r2SCAN+D4 predicts that δ-GaSe (P63mc) has a volume per atom of 24.7 A^3/atom. In the lab, it shows a volume of 24.41 Å³/atom (diffraction). r2SCAN+rVV10 predicts that tetragonal TiZnAl₂ (P4/mmm, #123) has a shear modulus of 92 GPa and an E-modulus of 219 GPa. r²SCAN gives LiNbO3-type MgSnO₃ an ε∞ of 3.74, a min. optical phonon freq. (Γ point) of 195 cm⁻¹, a top of the phonon spectrum at Γ with the LO–TO correction applied of 728 cm⁻¹ and an average frequency ω_avg of the polar lattice vibrations of 337 cm⁻¹. HSE predicts that tetragonal Zn₂GeSe₄ (I4̄2m, #121) (window: 120 400) has a dS/dΩ of the strongest Raman line within 120–400 cm⁻¹ (HSE06) of 1162.3 10⁻⁹ per cm and steradian, a sum of HSE06 scattering efficiencies of all Raman peaks from 120 to 400 cm⁻¹ excluding longitudinal optical phonons of 2858.6 10⁻⁹ per cm and steradian, a Raman area ratio A_peak/A_total (strongest peak within 120–400 cm⁻¹ over full spectrum, HSE06) of 34 % and a highest Γ-point phonon frequency without LO–TO splitting (HSE06) of 286 cm⁻¹.